Simulation summary

NaAsSSe (space group R3m), on the lattice of NaSbSSe
functional: revPBE+D3(BJ)
computed E_g^dir: 1.347 eV

tetragonal InSc2Y2N5 (space group I4/mmm)
functional: PBEsol
computed E_g^dir: 0.232 eV

LiInO2 (space group I41/amd), -1.2% biaxial strain in the (001) plane
functional: HSE06@PBE
computed E_g^dir: 4.081 eV

monoclinic Bi3Li2NaS6 (space group C2/m), +3% biaxial strain in (010), no Poisson relaxation
functional: PBE+D4
computed E_g^dir: 1.442 eV

carobbiite (potassium fluoride), +1% strain applied along the [111] axis
functional: LDA
computed E_g^dir: 6.359 eV
observed: unstrained KF (NaCl structure, Fm-3m): band gap = 11.0 eV (approximate value)

GaAl2PAs2 (space group I-4m2), at 2 GPa
functional: TPSS
computed E_g^dir: 1.535 eV

trigonal Mn2SrAs2 (space group P-3m1)
functional: r2SCAN
computed E_g^dir: 1.252 eV

trigonal ordered In0.5Ga0.5N (space group P3m1), under 9 GPa pressure
functional: GLLB-SC
computed E_g^dir: 1.304 eV
observed: In0.5Ga0.5N (alloy, wurtzite, P63mc): band gap = 1.75 eV (film, 295 K, optical absorption)

rhombohedral ordered GaTe0.5Se0.5 (space group R3m)
functional: r2SCAN+D3(BJ)
computed E_g^dir: 0.859 eV
observed: GaTe0.5Se0.5 (alloy, monoclinic, C2/m): band gap = 1.8 eV (nanostructure, photoluminescence)

cubic PTO (space group Pm-3m)
functional: HSE06
computed E_g^dir: 2.557 eV

trigonal ordered Mg0.5Zn0.5O (space group P3m1), +2.4% equibiaxial strain in (0001)
functional: HSE06@PBE
computed E_g^dir: 3.418 eV
observed: Mg0.5Zn0.5O (alloy, P63mc): band gap = 4.5 eV (film)

K3TaNb2O9 (space group Amm2), +3% biaxial strain in the (100) plane
functional: PBE0@PBE
computed E_g^dir: 5.426 eV

rutile-type silicon dioxide
functional: HSE06@PBE
computed E_g^dir: 7.160 eV
observed: optical gap = 8.75 eV (single crystal, 290 K, optical absorption threshold)

half-Heusler NiHfSi
functional: HSE06
computed E_g^dir: 1.594 eV

trigonal ordered W0.5Mo0.5Se1.75Te0.25 (space group P3m1), -3% equibiaxial strain in (0001)
functional: PBE+D3(BJ)
computed E_g^dir: 1.077 eV

hexagonal STO (SrTiO3) (space group P6_3/mmc)
functional: PBE0
computed E_g^dir: 4.106 eV
observed: SrTiO3 (cubic perovskite): smallest direct gap = 3.75 eV (Γ-Γ)

orthorhombic PbSnO2 (space group Pmn2_1)
functional: rev-vdW-DF2
computed E_g^dir: 1.685 eV

rhombohedral ordered Ge1.5Si1.5N4 (space group R3), +1% equibiaxial strain in (0001)
functional: HSE06@PBE
computed E_g^dir: 4.135 eV

monoclinic ordered Ge2.5Si0.5N4 (space group Pm)
functional: HSE06@PBE
computed E_g^dir: 4.006 eV

orthorhombic PbGePBr (space group Pmn2_1), +1% equibiaxial strain in (010)
functional: HSE06@PBE
computed E_g^dir: 1.432 eV

SrHBr (space group P4/nmm), on the lattice of SrHI
functional: HSE06@PBE
computed E_g^dir: 4.931 eV

Y2Se3 (space group R-3m)
functional: HSE06@PBE
computed E_g^dir: 3.044 eV

Pb3ZrTi2O9 (space group Cmmm)
functional: PBE+U
computed E_g^dir: 2.510 eV

Sn3SiO8 (space group Cmmm), +2% uniaxial strain along [001]
functional: PW91
computed E_g^dir: 0.284 eV